DFT results

According to DFT (r2SCAN), TaVP (space group Pnma) has a volume of 13.8 Å³/atom.
According to DFT (r2SCAN), SrCu5As3 (space group Cmcm) has a volume of 16.6 Å³/atom.
At the DFT (r2SCAN) level, Y3In2Al2 (space group No. 12) shows a volume of 25.1 Å³/atom.
According to DFT (r2SCAN), Co2S3 (space group P21/m) has a volume of 15.0 Å³/atom.
According to r2SCAN+rVV10, RbNaCdSe2 (space group No. 156) has a volume of 29.3 Å³/atom.
According to r2SCAN+rVV10, Rb2PmDySe4 (space group P2/m) has a volume of 30.9 Å³/atom.
According to DFT (r2SCAN), LaNi2Au3 (space group No. 191) has a volume of 18.1 Å³/atom.
According to r2SCAN+U, CrHfTaO6 (space group No. 102) has a volume of 11.4 Å³/atom.
According to DFT (r2SCAN), CaCuCmO3Cl (space group No. 129) has a volume of 14.7 Å³/atom.
At the DFT (r2SCAN) level, La3Zn2Ga4 (space group No. 12) shows a volume of 23.8 Å³/atom.
At the DFT (r2SCAN) level, SrLa4Pt4 (space group No. 87) shows a volume of 30.8 Å³/atom.
According to DFT (r2SCAN), Ca2La3Ge3 (space group P63/mcm) has a volume of 29.4 Å³/atom.
At the DFT (r2SCAN) level, TlReF6 (space group No. 166) shows a volume of 17.0 Å³/atom.
At the r2SCAN+rVV10 level, BiScS2 (space group No. 13) shows a volume of 24.4 Å³/atom.
At the r2SCAN+rVV10 level, C18H12N2NiO4 (space group No. 12) shows a volume of 10.7 Å³/atom.
According to DFT (r2SCAN), copper(I) arsenide (space group No. 221) has a volume of 12.7 Å³/atom. In experiments on Cu3As (P-3c1), the volume is 13.48 Å³/atom (diffraction).